Calculated properties

Compound  Space group  experiment  Theory  Remark  Result
In4GaAs5  I-4, #82  In0.8Ga0.2As (alloy, F-43m): highest zone-centre phonon = 250 cm⁻¹ (far-infrared reflectivity)  r2SCAN meta-GGA  without LO-TO splitting  highest zone-center phonon frequency 241 cm-1
La2B3C  Imm2, #44  -  PET-OMAD-S (machine-learned potential)  -  volume 12.7 Å³/atom
Sc6Al2CO  Fm-3m, #225  -  DFT (PBEsol)  without LO-TO splitting  highest zone-center phonon frequency 568 cm-1
AlB2P2As  I-4m2, #119  -  HSEsol  -  calculated smallest direct gap 1.409 eV